Q: What does HSE give for the (100) surface plane of Ti6Ni2N [C2/m] (10.1 Å thick film) (remark: doubtful: the k-mesh, or the interpolation on it, may be too coarse)?
A: The N(E) within ~0.2 eV of E_F is 0.609 states/eV per atom.

Q: What does GGA-PBEsol give for the (001) surface of CsAgCl2 [Cmcm] (11.1 Å film)?
A: The surface formation energy is 0.15 J m-2.

Q: What does r²SCAN+rVV10 give for the neutral point defect V_Ti (site 2 of 2) in Ti3Pt3GeSi2 [Imm2] (36-atom host supercell, chemical potentials taken from the elemental phases)?
A: The formation energy E_f is 4.78 eV.

Task: estimate the rVV10 result for a nanosheet of titanium trisulphide (TiS3) [Cmcm] (1 monolayer).
Answer: energy of cleavage 0.38 J m-2

Task: estimate the DFT-LDA result for Pt2Al3 [P-3m1].
Answer: N(E) within ~0.4 eV of E_F 0.192 states/eV per atom

Task: estimate the PBEsol+DMFT result for a neutral Fe vacancy (next to 2 Mn and 6 Si) in MnFeSi [P3m1] (36-atom cell) (remark: not the ground state).
Answer: maximum dynamically screened moment of a d shell in the paramagnetic state 2.510 μ_B and highest instantaneous on-site magnetic moment of the d electrons 2.919 μ_B

Task: estimate the HSE result for the (001) surface of Ag2PO4 [Fddd] (5.9 Å film).
Answer: N(E) within ~0.2 eV of E_F 0.313 states/eV per atom

Task: estimate the PET-OMat-S (machine-learned potential) result for dinickel silicide (Ni2Si) [I4/mmm] (remark: doubtful).
Answer: K_0 184 GPa
In the lab, Ni2Si (Pbnm, Pnma) shows a bulk modulus of 147 GPa (third-order Birch-Murnaghan fit to 75 GPa, X-ray diffraction).

Task: estimate the r²SCAN result for the neutral point defect V_Mg (12-fold site) in BaMg6Ga4 [P-6m2] (33 atoms per supercell).
Answer: N(E) within ~0.4 eV of E_F 0.304 states/eV per atom

Task: estimate the HSE result for the point defect Ge_In (next to 6 Cu and 6 In) in CuIn [C2/m] (1 out of 15).
Answer: N(E) within ~0.4 eV of E_F 0.219 states/eV per atom

Task: estimate the r²SCAN+D4 result for In2Al3P2As3 [Imm2].
Answer: electron effective mass m* 0.38 mₑ

Q: What does HSE give for the (11-20) surface plane of Ga2Al2NP3 [P3m1] (3.7 Å thick film)?
A: The ionization energy is 6.37 eV.

Q: What does PET-OMat-S (machine-learned potential) give for Cu2Mn2Ga2Se5S [P1] (remark: not the ground state)?
A: The volume is 22.8 Å³ per atom.

Task: estimate the GGA-PBEsol result for Cs2TaI6 [Fm-3m].
Answer: lowest ω_opt(Γ) (< 0 if imaginary) 24.02 cm⁻¹

Task: estimate the rMS-RPBEl result for Ba4In4AsP3 [Pm].
Answer: N(E) within ~0.4 eV of E_F 0.186 states/eV per atom

Q: What does GGA-PBEsol give for a (11-20) slab of BaAuGe (about 9 Å thick, orientation given in the ordered crystal's axes, with calcium in place of the outermost barium)?
A: The calculated E_g is 0.00 eV.

Q: What does GGA-PBEsol give for K4AgAuBr10 [P4mm] (remark: doubtful: the gap is so narrow that the bands may be inverted)?
A: The electron effective mass m* is 0.17 mₑ.

Q: What does PBEsol+D3(BJ) give for the (100) surface plane of Cu4Zn4Al [I4/mmm] (7.8 Å thick film) (remark: doubtful)?
A: The N(E) within ~0.2 eV of E_F is 0.427 states/eV per atom.

Task: estimate the r²SCAN result for Mg2AgInSe4 [I-42m].
Answer: C33 59.67 GPa, C44 22.57 GPa, Poisson's ratio (Voigt–Reuss–Hill average) 0.360, v_L (polycrystal) 3.982 km/s, v_t (polycrystal) 1.862 km/s and Debye temperature from elastic constants 207.8 K

Task: estimate the WC result for Hf substituting for Zn in ZnTe [F-43m] (25% Hf) (remark: doubtful: the moment doesn't fit the electron count, so bands are partly filled on this k-mesh).
Answer: total spin magnetic moment of the cell 1.032 μ_B and largest atomic spin magnetic moment 0.367 μ_B

Q: What does mBEEF give for MnSn2 [I4/mcm]?
A: The N(E) within ~0.4 eV of E_F is 0.633 states/eV per atom, the degree of spin polarisation around E_F is -39.32 % and the largest atomic spin magnetic moment is 3.690 μ_B.
When MnSn2 (I4/mcm) is measured, the ordered moment is 2.33 μB (for Mn, neutron diffraction).

Q: What does HSE give for Cd3Hg2Se3S2 [Cm]?
A: The alloy formation enthalpy from the Imm2 parent compounds Cd3Hg2Se5 and Cd3Hg2S5 is 6.990 meV atom⁻¹.

Q: What does r²SCAN+D3(BJ) give for the neutral point defect P_i in In8P7As [Pmmm] (32 atoms per supercell)?
A: The N(E) within ~0.4 eV of E_F is 0.267 states/eV per atom.

Q: What does HSE give for the point defect Au_Ag in SrAgO2 [P4/mmm] (1 out of 8) (remark: doubtful: the cells may differ in a second way, such as a distortion that only some of them made, so their differences needn't come from the stated change)?
A: The N(E) within ~0.4 eV of E_F is 0.050 states/eV per atom.

Q: What does vdW-DF-cx give for Ca2MgPd2 [Immm] (remark: doubtful: it includes the strain energy of another functional's geometry)?
A: The ΔH_f is -0.65 eV per atom.

Q: What does PET-OMat-S (machine-learned potential) give for the (0001) surface of Mg4In3 [P63/m] (5.3 Å film)?
A: The surface formation energy is 0.41 J m-2.

Q: What does GGA-PBEsol give for the (110) surface plane of Ti4RuAg [P4/mmm] (4.2 Å thick film)?
A: The N(E) within ~0.2 eV of E_F is 1.498 states/eV per atom.

Q: What does r²SCAN+SOC give for the neutral point defect Ga_Al in Ru3GaAl2 [Cmmm] (24-atom host supercell, chemical potentials taken from the elemental phases)?
A: The formation energy E_f is 0.76 eV.

Q: What does mTASK give for the point defect Te_Al in Rh2O3(II)-type aluminium oxide (dopant: Te, 12.5%)?
A: The total spin magnetic moment of the cell is 0.996 μ_B and the largest atomic spin magnetic moment is 0.532 μ_B.

Task: estimate the r²SCAN+rVV10 result for Pd substituting for Al in Mn2AlB2 MAB phase [Cmmm] (1 in 5).
Answer: N(E) within ~0.4 eV of E_F 0.453 states/eV per atom, degree of spin polarisation around E_F -29.41 %, total spin magnetic moment of the cell 26.85 μ_B and largest atomic spin magnetic moment 2.815 μ_B

Task: estimate the MS-B86bl result for Ga7AlAs2Sb6 [Pm].
Answer: calculated highest occupied to lowest unoccupied eigenvalue gap 0.033 eV

Q: What does r²SCAN give for Hf substituting for Zr (site 1 of 2) in Zr4C2SbS [P-6m2] (1 in 16)?
A: The substitutional energy is 0.14 eV.